With GGA-PBEsol, we obtain for LiTbMgHg4 (space group I-4m2) a volume of 21 Å³ per atom.
Calculations on C15 NpFe2 (space group Fd-3m) with GGA-PBE yield a formation energy of 0.0 eV per atom.
Calculations on Nb4Co7Ga2Ge2 (space group Fmm2) with r²SCAN yield a highest magnetic moment on any atom of 1.43 μ_B, a magnetic polarization J of 0.40 T, a Fermi-level spin polarization magnitude of 100 % and a magnetic energy difference ΔE = E_other − EFM (lowest-energy other order) of 46.2 meV per magnetic atom.
With GGA-PBE, we obtain for AuSiP (space group R3m) a volume of 21 Å³ per atom.
With PBE0, we obtain for Li3CrH2O2 (space group Cmmm) a volume of 8 Å³ per atom.
Calculations on TlBiF4 (space group Pmc2_1) with optB86b-vdW yield a volumetric mass density of 8.04 g cm⁻³ and an energy relative to competing phases of 42 meV/atom.
Calculations on RuPd2Be2 (space group I4/mmm) with r²SCAN yield a net magnetization of 0.1 Bohr magnetons per atom.
Calculations on ZrTaOs2Si2 (space group Pmn2_1) with GGA-PBE yield a formation energy of -0.7 eV per atom.
With GGA-PBE, we obtain for HoCoIn5 (space group P4/mmm) (remark: 4f moments left out) a net magnetization of 0.0 Bohr magnetons per atom.
Calculations on CsScCl3 (space group P6_3/mmc) with r²SCAN yield a volume of 29 Å³ per atom. In the lab, it shows a volume of 28.28 Å³/atom (diffraction).
Calculations on Lu3O4I (space group Cmcm) with r²SCAN yield a volume of 17 Å³ per atom.
With r²SCAN, we obtain for Li2PdGeO4 (space group P4/nmm) (no spin) a volume of 12 Å³ per atom.
Calculations on YNiIr2Si2 (space group Imma) with r²SCAN yield a volumetric mass density of 10.76 g cm⁻³, an energy relative to competing phases of 24 meV/atom, a cohesive energy Ec of 6.37 eV per atom and a density of states at the Fermi energy of 0.31 per eV per atom.
With PET-OMat, anharmonic (SCPH), at 300 K, on a structure that the potential relaxed and DFT didn't, we obtain for BaCu2AcO5 (space group P4/mmm) (temperature: 300) a mean atomic volume at 300 K by SCPH with a machine-learned force field (MLFF) of 14.68 Å³ per atom.
With r2SCAN+U, we obtain for Li3ZnF5 (space group I4_1) (no spin) a formation energy of -2.9 eV per atom.
Calculations on KIr2B (space group P4/mmm) with r²SCAN yield a net magnetization of 0.0 Bohr magnetons per atom.